Simulation summary

DFT-PBE gives CrSCl in Pnma a volume per atom of 20 Å³ per atom.

DFT-r2SCAN gives InPaO4 in I41/a a volume per atom of 13 Å³ per atom.

DFT-PBE gives intermetallic LaYFe4 in F-43m, #216 a volume per atom of 17 Å³ per atom.

When KNbSe2 (P63/mmc) is measured, the volume is 22.34 Å³/atom (diffraction). HSE06+D3 predicts that KNbSe2 (potassium niobium selenide) in P63/mmc, #194 has a volume per atom of 21 Å³ per atom.

When Cs2O (R-3m) is measured, the volume is 33.10 Å³/atom (diffraction). DFT-PBE predicts that Cs2O (cesium oxide) in Fm-3m, #225 has a volume per atom of 32 Å³ per atom.

When Y3Ni2 (P41212) is measured, the volume is 23.09 Å³/atom (diffraction). DFT-r2SCAN gives intermetallic Y3Ni2 in Cmmm, #65 a volume per atom of 23 Å³ per atom.

DFT-PBE gives CaMgF4 in I41/a a volume per atom of 13 Å³ per atom.

DFT-r2SCAN predicts that KNa2VO4 (potassium sodium vanadium oxide) in Ama2, #40 has a volume per atom of 15 Å³ per atom.

r2SCAN+U predicts that Zn2Ni3TeO8 in R-3m, #166 has a volume per atom of 11 Å³ per atom.

r2SCAN+rVV10 gives GdI2 (gadolinium iodide) in P2/c, #13 a volume per atom of 37 Å³ per atom.

DFT-r2SCAN predicts that CaLu2HfO6 (calcium lutetium hafnium oxide) in Pmn21, #31 has a volume per atom of 12 Å³ per atom.

r2SCAN+D3 predicts that K3Bi3O8 (potassium bismuth oxide) in P-3, #147 has a volume per atom of 18 Å³ per atom.

DFT-r2SCAN gives D022-type Ni3Al a volume per atom of 11 Å³ per atom.

DFT-PBE gives Li8Pd9Pb3 in C2/m a volume per atom of 18 Å³ per atom.

DFT-r2SCAN gives Cu2B3S4 in C2/m, #12 a volume per atom of 13 Å³ per atom.

DFT-r2SCAN gives KC9 (potassium carbide) in R-3m, #166 a volume per atom of 13 Å³ per atom.

DFT-HSE06 gives Be2SeS in Pna21 a volume per atom of 16 Å³ per atom.

DFT-r2SCAN predicts that intermetallic LiLu2Os3 in P63/mmc, #194 (ISPIN = 1) has a volume per atom of 17 Å³ per atom.

HSE06+D3 gives Ta2BSe2 in P-3m1, #164 a volume per atom of 17 Å³ per atom.

DFT-r2SCAN gives Ca3Sc5N7 (calcium scandium nitride) in R3m, #160 a volume per atom of 14 Å³ per atom.

DFT-r2SCAN predicts that Li4PtCdGe2 (lithium platinum cadmium germanide) in R3m, #160 has a volume per atom of 15 Å³ per atom.

Measurements on NiV2O6 (P-1) find a volume of 10.88 Å³/atom (diffraction). DFT-r2SCAN gives NiV2O6 (nickel vanadium oxide) in P-3, #147 a volume per atom of 10 Å³ per atom.

DFT-PBE gives Y2Mg7S10 (yttrium magnesium sulfide) in P-1, #2 a volume per atom of 20 Å³ per atom.

DFT-r2SCAN predicts that intermetallic Lu2Pt2Pb in P4/mbm, #127 has a volume per atom of 21 Å³ per atom.